Calculated properties

crystal, symmetry, system, method, remark, result, experimental value
ScSbO₄, #14, -, r²SCAN+D3(BJ), -, static dielectric constant κ 14.8, -
LiVPtZn, F-43m, -, SCAN, -, V/N 13.0 Å³/atom, -
Zr₂TaRh, #123, -, WC, -, average DOS within approximately ±0.2 eV of the Fermi level 0.887 states/eV per atom; average Fermi velocity 3.777 10⁵ m/s, -
BaSr2W2O9, R3m, -, DFT-r2SCAN, -, V/N 13.3 Å³/atom, -
Ga2GeSe, I-42d, at 4 GPa, MACE-MPA-0+D3(BJ) (machine-learned potential), without LO-TO splitting, highest Γ-point phonon frequency 291 1/cm, -
Hf3Te2, I4/mmm, "+1.5% biaxial strain in the (001) plane, other dimensions held", DFT (LDA), -, average DOS within approximately ±0.2 eV of the Fermi level 0.559 states/eV per atom, -
TiRhAg₂, #139, under 4.5 GPa, HISS, -, frequency of the lowest Γ-point optical mode (negative values denote imaginary frequencies) -72.82 1/cm, -
ZrSSe, P3m1, +3% biaxial strain in the (0001) plane, vdW-DF, -, energy relative to the unstrained structure 18.41 meV per atom; mean in-plane stress σ∥ (positive = tensile) 3.476 GPa, -
Mg₂Pd₂Sn, #71, -, BEEF-vdW, -, average DOS within approximately ±0.2 eV of the Fermi level 0.451 states/eV per atom, -
MoP (molybdenum monophosphide), #187, ε_biax = +2% in the (11-20) plane, DFT-r2SCAN, -, strain along the (11-20) plane normal -1.404 %, -
K₂CdFCl₃, #71, -, DFT-HSE06, doubtful, directionally averaged hole effective mass (harmonic mean) 1.583 m_0, -
Cd₂Zn₃S₂Se₃, #44, uniaxially strained by -2.25% along [010], DFT-PBEsol, without LO-TO splitting, highest Γ-point phonon frequency 303 1/cm, -
Ag₂CuPS₄, #82, -, HSE12, -, V/N 20.2 Å³/atom, -
MgGdCu2, Fm-3m, -, SevenNet-l3i5 (machine-learned potential), -, "speed of sound (longitudinal, polycrystalline) 3.794 km s⁻¹; isotropic aggregate VS 1.860 km s⁻¹; θD^el 234.7 K", -
Cr3Si-type V₃Ge, -, -, DFT-HSE06, -, E_form -0.45 eV/atom, "formation enthalpy -141.2 kJ/mol (cubic, 298 K)"
WNi₄, #87, -, DFT (LDA), -, E_form -0.15 eV/atom, -
2H-WSe2, P63/mmc, -, r²SCAN+rVV10, -, cell parameter a 3.300 Å; unit-cell parameter c 13.15 Å; crystallographic density Dx 9.153 g/cm3; mean nearest-neighbour distance 2.531 Å; shortest Se–neighbor distance in the first coordination shell 2.531 Å; largest Se–ligand distance in the first coordination shell 2.531 Å, "a = 3.282, c = 12.96 Å (2H hexagonal, quoted from earlier work), density 9 g/cm³ (hexagonal)"
SnWS₂Se₂, #187, -, DFT (LDA), -, V/N 20.4 Å³/atom, -
Fr₃TeSe, #174, -, DFT-r2SCAN, doubtful, me* 0.51 m_0, -
Cu₂ZnI₄, #111, -, DFT-PBEsol, -, directionally averaged hole effective mass (harmonic mean) 0.537 m_0; VRH shear modulus G 13.73 GPa; aggregate Young's modulus Y (VRH) 35.40 GPa; C11 39.30 GPa; C12 21.54 GPa; C13 22.94 GPa, -
GeBiSe₃, #148, constrained to the SiBiSe₃ lattice, r²SCAN+D3(BJ), -, calculated VBM–CBM gap 0.72 eV, -
Cs₃H₂F, #164, -, PBE0, -, calculated Eg^dir 4.663 eV, -
InGa₂AlSb₄, #111, ε_biax = +2% in the (001) plane, r²SCAN+rVV10, -, V/N 30.8 Å³/atom, -
Mn2Bi, P4/nmm, -, DFT-HSE06, not the ground state, calculated VBM–CBM gap 0.00 eV, -
Ta3PtN, Pm-3m, -, DFT-r2SCAN, -, crystallographic density Dx 16.90 g/cm3; mean nearest-neighbour distance 2.272 Å; cell parameter a 4.196 Å; average Ta-site bond length (2 nearest neighbors) 2.098 Å, -
1T-PdSe2, P-3m1, -, optPBE-vdW, -, average DOS within approximately ±0.2 eV of the Fermi level 0.431 states/eV per atom; average Fermi velocity 5.080 10⁵ m/s, -
LiHSe (lithium hydroselenide), #9, uniaxially strained by -1.6% along [001], DFT-PBEsol, -, V/N 17.4 Å³/atom, -
TiPtS₂Se₂, #12, -, DFT-HSE06, -, calculated VBM–CBM gap 0.75 eV, -
SrCaAu₂Zn₂, #164, -, DFT-r2SCAN, -, calculated VBM–CBM gap 0.00 eV, -
CsRbAl2S4, C2, "-3% uniaxial strain along [010], other dimensions held", DFT-r2SCAN, without LO-TO splitting, highest Γ-point phonon frequency 530 1/cm, -
ScGeSbTe₄, #160, ε_biax = +3% in the (0001) plane, DFT (LDA), -, average DOS within approximately ±0.2 eV of the Fermi level 0.111 states/eV per atom; energy relative to the unstrained structure 12.03 meV per atom; mean in-plane stress σ∥ (positive = tensile) 2.203 GPa, -
Mg₄N₂Se, #63, -, DFT-r2SCAN, -, crystallographic density Dx 3.465 g/cm3; mean nearest-neighbour distance 2.199 Å; cell parameter a 3.342 Å; unit-cell parameter b 10.95 Å; unit-cell parameter c 10.70 Å; mean first-shell distance ⟨R⟩ for the Mg site 2.200 Å, -